Crystal; Symmetry; System; Method; Remark; Result; expt.
rhombohedral Be₃Cd₂Zn₂Te₇; R3m, No. 160; -; GGA-PBEsol; -; "ρ 5.593 g cm⁻³; ⟨dNN⟩ 2.531 Å; cell parameter a 4.222 Å; lattice constant c 73.61 Å; average distance from the Te site to its first coordination shell 2.571 Å"; -
rock-salt HfN; Fm3̄m, No. 225; pressure: 2 GPa; GGA-PBEsol; -; theoretical VBM–CBM gap 0.00 eV; HfN (Fm-3m) at ambient pressure: band gap = 0 eV (a metal, no gap)
trigonal GeSi₃C₄; P3m1, No. 156; -1.5% equibiaxial strain in (0001); PET-OMat-S (machine-learned potential); -; "strain energy per atom 8.485 meV atom⁻¹; mean in-plane normal stress in the tension-positive convention -8.579 GPa"; -
orthorhombic GaAl₃Sb₂As₂; Amm2, No. 38; -; MACE-MPA-0 (machine-learned potential); -; "G_Hill 28.31 GPa; E_VRH 73.08 GPa; polycrystalline Poisson's ratio ν (Hill average) 0.291; estimated Vickers hardness (empirical correlation) 4.275 GPa; polycrystalline longitudinal sound velocity 4.742 km s⁻¹; vt (polycrystal) 2.575 km s⁻¹"; -
rhombohedral NiMn₃O₇; R3̄, No. 148; -; PBE+U; -; theoretical Eg sampled on the k-grid (possibly larger than the full-zone gap, set to 0 when less than 0.1 eV) 1.67 eV; -
monoclinic YAlTaNbO₈; P2, No. 3; under uniaxial strain of +2% in the [010] direction, other dimensions fixed; GGA-PBE; -; "mh* (harmonic average over directions) 1.820 m_0; strain energy per atom 2.563 meV atom⁻¹; tension-positive uniaxial stress 3.756 GPa"; -
monoclinic MgSnZn₂O₄; Cm, No. 8; under uniaxial strain of +4.5% in the [001] direction, other dimensions fixed; HSE06@PBE; -; theoretical smallest direct gap 2.883 eV; -
Ti3VO8; C2/m; +1.5% biaxial strain in the (100) plane; GGA-PBEsol; -; net magnetization 0.08 μB/atom; -
perovskite GdScO₃; -; ε_[100] = +3%, uniaxial; WC; -; maximum local spin moment 6.907 Bohr magnetons; -
orthorhombic W₃NbGeSi₇; Imm2, No. 44; -; SevenNet-0 (machine-learned potential); -; bulk elastic modulus 191 GPa; -
marcasite-type FeSe2; Pnnm; -1% biaxial strain in the (010) plane; SevenNet-l3i5 (machine-learned potential); -; average volume per atom 16.5 Å³ per atom; unstrained FeSe2 (Pnnm): volume = 16.61 Å³/atom (diffraction)
beta-Si3N4; P63/m; +3% shear strain between [11-20] and [1-100]; GGA-PBEsol; -; conduction-band effective mass 0.50 m_0; Si3N4 (amorphous): electron mass = 0.5 m_e (film, approximate value)
SnSi3O8; P2/m; -0.8% biaxial strain in the (001) plane; GGA-PBEsol; -; "mh* (harmonic average over directions) 1.368 m_0; strain energy per atom 1.651 meV atom⁻¹; mean in-plane normal stress in the tension-positive convention -3.417 GPa"; -
monoclinic Ti₄MoAl₃; Cm, No. 8; -; EAM (force field); doubtful; bulk elastic modulus 85 GPa; -
triclinic Al₅GaAs₄Sb₂; P1, No. 1; -; WC; -; theoretical VBM–CBM gap 0.74 eV; -
NbTiReWS8; Pmm2; -; GFN1-xTB (tight binding); doubtful: it relaxed to a cell whose proportions differ from the given one's by over 8%; average volume per atom 16.6 Å³ per atom; -